1. ordered Si₀.₅Ge₀.₅SSe [#12], periodic 1/1 multilayer: DFT-LDA (remark: doubtful: it includes the strain energy of another functional's geometry) formation energy per atom -0.39 eV/atom
2. Ba₂MgCu₃Sb₄ [#115]: DFT-LDA (remark: doubtful: it includes the strain energy of another functional's geometry) formation energy per atom -0.53 eV/atom
3. Ca₂Pt₂Zn [#71]: DFT (PBEsol) formation energy per atom -0.84 eV/atom
4. TiNbCoNiCu₂ [#156], periodic 1/1 multilayer: r2SCAN meta-GGA formation energy per atom -0.02 eV/atom
5. HgRu2P [Cmcm]: DFT-LDA (remark: doubtful: it includes the strain energy of another functional's geometry) formation energy per atom -0.28 eV/atom
6. Hf₃Zr₃GeBi₂ [#174], periodic 1/1 multilayer: DFT (PBEsol) formation energy per atom -0.36 eV/atom
7. MoRh2Al3 [P4/mmm]: r2SCAN meta-GGA formation energy per atom -0.79 eV/atom
8. LiLuPdGe [#216]: DFT-LDA (remark: doubtful: it includes the strain energy of another functional's geometry) formation energy per atom -0.77 eV/atom
9. ZrHfCrSe [Amm2], 1 + 1 superlattice: MACE-MPA-0 (machine-learned potential) formation energy per atom -0.32 eV/atom
10. CrCoGe [#194]: PET-OMat-S (machine-learned potential) formation energy per atom -0.10 eV/atom
11. Ag₂SiTeSe₂ [#36]: LAK (remark: doubtful: it includes the strain energy of another functional's geometry) formation energy per atom -0.26 eV/atom
12. FeB-type titanium monosilicide [#62]: SCAN (remark: doubtful: it includes the strain energy of another functional's geometry) formation energy per atom -0.78 eV/atom; vs measured: formation enthalpy -143 kJ/mol (mass spectrometry)
13. RhLi2Ga [P21/m]: PET-OMAD-S (machine-learned potential) formation energy per atom -0.42 eV/atom
14. AgPtB [P-6m2], 2 + 2 superlattice: AM05 (remark: doubtful: it includes the strain energy of another functional's geometry) formation energy per atom 0.24 eV/atom
15. ordered ZnS₀.₅Se₀.₅ [#122]: DFT (PBEsol) formation energy per atom -0.74 eV/atom
16. VSnO₄ [#65], periodic 1/1 multilayer: DFT (PBEsol) formation energy per atom -2.02 eV/atom